Computed values

cubic PbF<sub>2</sub> was studied in r²SCAN+D3, where its cell parameter a equals 5.904 Å. When it is measured, a = 5.93 Å (β, fluorite, 298 K). Tl<sub>2</sub>O (R-3m) was studied in r²SCAN0, where its cell parameter a equals 3.513 Å and its c-axis length equals 39.637 Å. When it is measured, a = 3.516, c = 37.84 Å (anti-CdI2 polytype, rhombohedral). hexagonal NiS was studied in vdW-DF3-opt2, where its cell parameter a equals 3.432 Å and its c-axis length equals 5.160 Å. As measured, it has a = 3.439, c = 5.348 Å (NiAs type). olivine-type Mg<sub>2</sub>GeSe<sub>4</sub> was studied in r²SCAN+D3, where its cell parameter a equals 13.395 Å, its lattice constant b equals 7.791 Å and its c-axis length equals 6.308 Å. Within r²SCANh, YAP (YAlO<sub>3</sub>) is found to have a cell parameter a of 5.313 Å, a lattice constant b of 7.358 Å and a c-axis length of 5.169 Å. As measured, it has a = 3.68 Å (perovskite, cubic or pseudocubic cell, on the paper's own axes). Within HSEsol, cubic SiAs<sub>2</sub> is found to have a cell parameter a of 5.979 Å. Measurements on it find a = 6.023 Å (diffraction). Within AM05, Ru2TiSi (Fm-3m) is found to have a cell parameter a of 5.927 Å. In the lab, it shows a = 5.96 Å (L2_1, powder, XRD Rietveld refinement). tongbaite (Cr<sub>3</sub>C<sub>2</sub>) was studied in PBE0, where its cell parameter a equals 5.641 Å, its lattice constant b equals 2.779 Å and its c-axis length equals 11.714 Å. In experiments on Cr3C2 (Pnma), a = 5.533, b = 2.829, c = 11.472 Å (diffraction, on the paper's own axes).